[hybrid DFT (HSE06)] zinc-blende BP (F-43m): computed smallest direct gap = 4.34 eV; vs measured: BP (F-43m): smallest direct gap = 4.25 eV (film, photo- and electroreflectance)
[DFT (r2SCAN)] LaCu2 (P6/mmm, #191): calculated density = 7.13 g/cc, atomisation energy per atom = 4.10 eV atom⁻¹, DOS at the Fermi level = 0.578 per eV per atom
[r²SCAN+rVV10] (001) marcasite-type RuAs2 surface (Pnnm, #58): surface energy σ = 1.87 J/m2
[DFT (r2SCAN)] BaErCuSe3 (Cmcm): enthalpy of formation = -1.84 eV atom⁻¹
[PBE activation and segregation energies in a Korhonen-type stress, solute and void model] 0.09% Ta-doped Cu with 200 nm grains and Σ5(100) twist GBs: log10 hours to failure = 4.51
[DFT (r2SCAN)] PbAlF5 (P2/c, #13): calculated density = 6.20 g/cc, decomposition energy (negative if stable) = 25 meV/atom, atomisation energy per atom = 4.85 eV atom⁻¹
[PBEsol] Ru: the Ru(0001) surface with 2 Cl and 1 Cu added, and 1 Ru removed, structure 4653f4: energy referenced to the starting point = -0.27 eV
[r²SCAN+rVV10] Y2ThTe3 (P-6m2, #187): computed band gap = 0.00 eV
[DFT (r2SCAN)] (110) Heusler Ru2TaGa surface (Fm-3m, #225): work function φ = 4.56 eV
[band alignment in G0W0 (on r²SCAN's bands)] MgGeBr4 (R-3m), (0001) surface: E_vac − E_VBM (G0W0, lowest-energy surface) = 7.57 eV, electron affinity χ at the G_0W_0 level = 3.67 eV
[r²SCAN+rVV10] ZnSO4 (Cmcm, #63): magnetic moment per atom = 0.00 μB/atom
[DFT (r2SCAN)] NpSe2 (P4/nmm, #129): enthalpy of formation = -1.67 eV atom⁻¹
[DFT-PBEsol] NbPt5Si (P4/mmm): enthalpy of formation = -0.69 eV atom⁻¹
[hybrid DFT (HSE06)] Zn3SbI3 (R3m): computed band gap = 2.03 eV
[DFT (LDA)] AcNiGe3 (I4mm, #107): calculated density = 8.94 g/cc, DOS at the Fermi level = 0.23 per eV per atom
[PBE] Ti on nitride planes Al·Al·Al·Ga·Al·Al·Al·Al on GaN at −2.4% strain, In in channel plane 2 (remark: planes in order from the GaN): sheet carrier density n_s = 18.8 10¹²/cm², mean height of the potential barrier = 1.55 eV, depth of the two-dimensional electron gas = 3.75 Å
[DFT (r2SCAN)] ThCu2Sn (P63/mmc, #194): computed band gap = 0.00 eV
[r²SCAN+rVV10] Y5IrPt2Sb2 (Cmcm, #63): calculated density = 8.52 g/cc, decomposition energy (negative if stable) = 103 meV/atom, atomisation energy per atom = 5.87 eV atom⁻¹, DOS at the Fermi level = 0.48 per eV per atom
[DFT-PBEsol] AlInAs2 on Ge at +1% strain, cation first: magnitude of ε_barrier = 2.54 %
[r²SCAN+rVV10] PbHfS3 (Pnma, #62): calculated density = 6.81 g/cc, decomposition energy (negative if stable) = -17 meV/atom, atomisation energy per atom = 5.17 eV atom⁻¹; vs measured: density = 6.84 g/cm³ (orthorhombic, X-ray density)
[DFT (r2SCAN)] Ta2CTe2 (P-3m1, #164): calculated density = 10.21 g/cc, decomposition energy (negative if stable) = 2 meV/atom, atomisation energy per atom = 6.15 eV atom⁻¹, DOS at the Fermi level = 0.19 per eV per atom
[r²SCAN+rVV10] WMoO6 (P-1, #2): computed band gap = 2.23 eV
[DFT (r2SCAN)] (110) LiPd2Pb surface (Fm-3m, #225): surface energy σ = 0.76 J/m2
[DFT (r2SCAN)] TiPt3 (I4/mmm, #139): enthalpy of formation = -0.88 eV atom⁻¹